Computed values

Within SCAN, Na2Li2ZrS2O2 (No. 12) is found to have a calculated band gap of 1.88 eV.

BaCa2InO4F (I4/mcm) was studied in DFT-r2SCAN, where its volume equals 14.7 Å³ per atom.

TiRhPtCu (No. 47) was studied in HISS (remark: without LO-TO splitting), where its top optical phonon equals 242 cm⁻¹.

Experiment gives C18H10Cl2O2S2 (P-1) at ambient pressure a volume of 11.20 Å³/atom (130 K, diffraction). C18H10Cl2O2S2 (No. 2) (at 4 GPa) was studied in PET-MAD-S 1.6+D3(BJ) (machine-learned potential), where its volume equals 9.3 Å³ per atom.

Ti6AlGa2N3 (No. 12) (C2/m order with 33% unlike pairs) was studied in PET-OMat-S (machine-learned potential), where its energy of formation equals -1.18 eV per atom.

Within PBEsol+DMFT, TiVSi (P4/nmm) is found to have a largest lasting moment of a d shell in the paramagnet of 0.143 μB, a largest instantaneous moment of a d shell of 1.833 μB and a mass enhancement of the quasiparticles of 1.220.

Ti2Au2AlGa (No. 115) was studied in MS1, where its hole mass (harmonic mean over directions) equals 1.349 m_e.

strontium tungstate (SrWO4) (No. 141) was studied in LAK, where its calculated smallest direct gap equals 4.910 eV.

Within DFT-PBEsol, copper silver selenide (AgCuSe) (No. 194) (on the lattice of NaCuSe) is found to have a mean distance to the nearest neighbour of 2.612 Å and a mean distance from the Ag site to its 12 nearest neighbours of 3.130 Å.

Hf2Ti2MoIr3 (No. 119) (+1% biaxial strain in the (001) plane) was studied in PET-MAD-S 1.6 (machine-learned potential), where its volume equals 16.5 Å³ per atom.

RbHg2ScTe4 (No. 23) (+0.75% shear strain between [010] and [100]) was studied in MACE-MPA-0 (machine-learned potential), where its energy relative to the unstrained cell equals 0.065 meV/atom and its shear stress equals 0.065 GPa.

Within r²SCAN+SOC, CaCo3CuB (No. 191) is found to have a density of states within about 0.4 eV of the Fermi level of 0.738 states/eV per atom, a largest spin moment on one atom of 1.082 μB and a largest orbital moment on one atom, in size of 0.065 μB.